Computed values

When tetragonal YSi2TaO8 [I-4m2] is calculated with SevenNet-0 (machine-learned potential), the lowest optical phonon frequency at Γ (imaginary shown as negative) is 127.1 cm-1.
When cubic monostrontium ruthenate [Pm-3m] is calculated with PBEsol, the polycrystalline Poisson's ratio ν (Hill average) is 0.309, the longitudinal acoustic velocity (polycrystalline average) is 6.625 km s⁻¹, the shear sound speed (polycrystalline) is 3.483 km s⁻¹ and the θ_D from elastic constants is 507.1 K. Measurements on SrRuO3 (Pnma) find a Poisson's ratio of 0.343 (polycrystal, 97% dense, ultrasonic pulse-echo), a longitudinal speed of sound of 6.31 km/s (at 97% of the theoretical density, at room temperature, by ultrasonic pulse-echo, on a sintered polycrystal) and a transverse speed of sound of 3.08 km/s (at 97% of the theoretical density, at room temperature, by ultrasonic pulse-echo, on a sintered polycrystal). Measurements on SrRuO3 (orthorhombic distorted perovskite, Pnma) find a Debye temperature of 368 K (ceramic, calorimetric, thermal relaxation calorimetry).